Computed values

When MnPtGa (P63/mmc) is measured, the net moment is 1.1 μB/atom (saturated by a field of about 0.5 T along c, from 2 to 50 K, by magnetometry, on a single crystal). With r2SCAN, we obtain for hexagonal MnPtGa (P63/mmc) a net magnetic moment μ of 1.35 Bohr magnetons per atom.

With r2SCAN, we obtain for orthorhombic Mn2CoRu3Sn2 (No. 69) a net magnetic moment μ of 1.03 Bohr magnetons per atom.